Simulation summary

Crystal; Symmetry; Case; experiment; Method; Remark; Result
SnO, doped with 10^18.7 cm⁻³ Li, grown at 520 °C with anion share 1; -; -; -; HSE (33% exact exchange) defect energies in mass action; -; "log10 of the hole concentration in cm⁻³ 18.59; base-10 logarithm of the compensating charge per cubic centimeter 13.05; base-10 logarithm of the equilibrium solubility in cm⁻³ 19.30; supersaturation (μ − μ_sat) -0.147 eV"
SiO₂ with ATO topology at 322 K and 1.6 bar; -; -; -; PBE-D3(BJ); -; energy relative to quartz 8.5 kJ/mol per T
TaP; I4₁md, no. 109; (110) facet; -; r2SCAN+rVV10; -; surface energy γ 2.76 J m⁻²
CrLiS₂; P3̄m1, no. 164; -; -; r2SCAN+rVV10; -; magnetic moment 0.00 μ_B/atom
RbAgCl2; R-3m; -; -; r2SCAN+rVV10; -; V/N 40.0 Å³ per atom
BP grown at 1100 °C (anion share 0.5) with Be at a doping level of 10^20.35 cm⁻³; -; -; -; VASP (PBEsol with hybrid band edges); in holes, at the solubility limit; base-10 logarithm of the doping limit per cm³ 18.64
SnSe grown at 700 °C (anion share 1) with Na at a doping level of 10^20.4 cm⁻³; -; -; -; our DFT code (r2SCAN); -; "log10 of the hole concentration in cm⁻³ 20.53; base-10 logarithm of the compensating charge per cubic centimeter 16.68; base-10 logarithm of the equilibrium solubility in cm⁻³ 20.67; supersaturation (μ − μ_sat) -0.115 eV"
BeLa₂BaO₅; I4/mcm, no. 140; -; -; DFT (r2SCAN); -; calculated energy gap 4.00 eV
Y₂S₃; R3̄c, no. 167; -; Y2S3 (monoclinic, P21/m): band gap = 2.58 eV; hybrid DFT (HSE06); -; calculated min. direct gap 3.70 eV
SrAl2S4; Cccm; -; -; hybrid DFT (HSE06); -; calculated energy gap 5.00 eV
TaPbS₂; P6₃/mmc, no. 194; -; -; DFT (r2SCAN); -; E_f -1.01 eV per atom
baddeleyite-type ScOF; -; -; volume = 11.46 Å³/atom (diffraction); DFT (r2SCAN); -; V/N 11.4 Å³ per atom
aluminum-doped 4H-SiC with a doping concentration of 10^17.5 cm⁻³, grown at 1950 °C, an anion share of 0.5 and a hydrogen pressure of 10^−1 bar; -; -; -; our DFT code (r2SCAN); hydrogen from H2 or its compound with the anion, whichever gives it the lower chemical potential; "log10 of the hole concentration in cm⁻³ 17.09; acceptor ionization energy E_A 0.160 eV; base-10 logarithm of the compensating charge per cubic centimeter 13.42; supersaturation (μ − μ_sat) -1.90 eV"
Cu3NbTe2S2; Cmm2; -; -; hybrid DFT (HSE06); -; calculated min. direct gap 2.13 eV
Cu₂Ca₃Li₃P₂; R3m, no. 160; -; -; DFT (PBE); -; magnetic moment 0.00 μ_B/atom
RuYb₂H₆; Fm3̄m, no. 225; (111) facet; -; r2SCAN+rVV10; -; surface energy γ 0.88 J m⁻²
AcAlO₃; Pm3̄m, no. 221; -; -; DFT (r2SCAN); -; "shear modulus G 135 GPa; Young's modulus 331 GPa"
fcc Ac; -; (211) facet; -; DFT (r2SCAN); -; work function φ 2.86 eV
PtAg₂F₆; P3̄, no. 147; -; -; DFT (r2SCAN); -; V/N 13.5 Å³ per atom
NiRhSb2Te2; P21; -; -; DFT (r2SCAN); -; V/N 21.9 Å³ per atom
H|Ge1Si1|H at −0.5% strain with 6×10¹² holes per cm²; -; -; -; our DFT code (LDA, rigid bands); -; ΔE_g (Stark) 12 meV
K₄O₅S; C2, no. 5; -; -; DFT (r2SCAN); -; magnetic moment 0.00 μ_B/atom
Ru: the Ru(0001) surface with 1 F and 2 Ru added, structure b8114a; -; -; -; our DFT code (PBEsol); -; E_rel (start = 0) -0.15 eV
ZrNF; Fdd2, no. 43; -; -; DFT (r2SCAN); -; "shear modulus G 76.7 GPa; Young's modulus 199 GPa"